Compound; Space group; System; expt.; Theory; Remark; Result
MnFe(100); Pnma; spin polarisation off; -; DFT (PBEsol); -; work function 4.8 eV
ZnNbN; Pmm2; -; -; DFT (r2SCAN); -; volume 12 Å³ per atom
tricalcium dinitride; I4/m; -; -; DFT (r2SCAN); the magnetic order is undecided; net moment 0.0 μB per atom
MnCu7Al2Si2; P2/c; -; -; DFT (r2SCAN); -; bulk modulus 129 GPa
beta-tellurium(IV) oxide; Pbca; -; volume = 15.36 Å³/atom (diffraction); DFT (r2SCAN); -; volume 16 Å³ per atom
La4Mn3ZnSi4B12; C222; -; -; DFT (r2SCAN); -; "density 5.22 g/cm³; cohesive energy 5.59 eV/atom; states at Fermi level 0.25 per eV per atom"
BaLa2Re4O12; Pm; -; -; hybrid DFT (HSE06); -; volume 13 Å³ per atom
TaReB4; P-6m2; -; -; DFT (r2SCAN); -; "density 11.76 g/cm³; energy above competing phases 182 meV/atom; cohesive energy 7.13 eV/atom; states at Fermi level 0.19 per eV per atom"
Ni2Pd3; P4/nmm; -; -; DFT (r2SCAN); -; net moment 0.5 μB per atom
Cu6B12O25; C2; -; -; r²SCANh; -; energy of formation -2.0 eV per atom
Co2NiB; Pnma; -; -; DFT (r2SCAN); -; volume 9 Å³ per atom
Ta3B; Pmc21; -; -; DFT (r2SCAN); -; net moment 0.0 μB per atom
GeTa2O7; P21/c; -; -; r²SCAN+rVV10; -; volume 11 Å³ per atom
Na2CdSiO4; I-42m; -; -; hybrid DFT (HSE06); -; calculated band gap 3.7 eV
BaV2O5(OH); Pm; -; -; r²SCAN+U; -; volume 13 Å³ per atom
NiPd2Zn; Fm-3m; -; -; DFT (r2SCAN); -; volume 13 Å³ per atom
FeSc4SbO10; Pm; -; -; r²SCAN+U; -; energy of formation -3.0 eV per atom
Mn2VO4; Cm; -; -; r²SCAN+U; -; volume 11 Å³ per atom
AgAsSe3; Pca21; -; -; r²SCAN+rVV10; -; "density 5.40 g/cm³; energy above competing phases 68 meV/atom; cohesive energy 2.92 eV/atom"
Sr2YF7; I4; -; -; DFT (r2SCAN); -; net moment 0.0 μB per atom
Sn2GeAs4; Pc; -; -; r²SCAN+rVV10; -; "density 5.56 g/cm³; energy above competing phases 49 meV/atom; cohesive energy 3.35 eV/atom"
Na3Os5Pb2; P2/m; -; -; DFT (r2SCAN); -; energy of formation 0.0 eV per atom
PdCrSe3; R-3; -; -; r²SCAN+rVV10; -; "largest atomic moment 2.87 μB; magnetisation 0.00 T; size of the spin polarisation at Fermi level 0.00 %; lead of parallel spins over the best other order -5.9 meV per magnetic atom"
Hf2VMn3; P63/mmc; -; -; r²SCAN+rVV10; -; "largest atomic moment 2.48 μB; magnetisation 0.45 T; size of the spin polarisation at Fermi level 8 %"
Co2Pd3Be4; I4/mmm; -; -; DFT (r2SCAN); the magnetic order is undecided; net moment 0.4 μB per atom
VFe; I4/mcm; double counting: fixed, bands: pbesol, kelvin: 600; -; PBEsol+DMFT at 600 K with a fixed double counting, paramagnetic; -; "paramagnet's gap by DMFT 0.0 eV; mass enhancement by DMFT 1.46; electronic heat capacity coefficient γ by DMFT, per formula unit 10.6 mJ/(mol K²); paramagnet's largest lasting local moment along one axis by DMFT 0.73 μB; largest instantaneous local moment along one axis by DMFT 1.91 μB"
GdZrO4; P-1; -; -; DFT (r2SCAN); the magnetic order is undecided; "largest atomic moment 6.84 μB; magnetisation 0.00 T; lead of parallel spins over the best other order -2 meV per magnetic atom"
Hf7Fe6Ge6H8; I4/mmm; -; -; DFT (r2SCAN); -; "shear modulus 69 GPa; Young's modulus 180 GPa"
AgNbSiS4; P2/m; -; -; r²SCAN+rVV10; -; "density 4.13 g/cm³; energy above competing phases 54 meV/atom; cohesive energy 4.68 eV/atom; states at Fermi level 0.18 per eV per atom"
Pt2SnVSe6; P21/m; -; -; r²SCAN+rVV10; -; energy of formation -0.6 eV per atom
CdFe4V2O12; R3m; -; -; hybrid DFT (HSE06); -; volume 12 Å³ per atom
CuPdO2; I41/amd; -; -; r²SCAN+U; -; net moment 0.0 μB per atom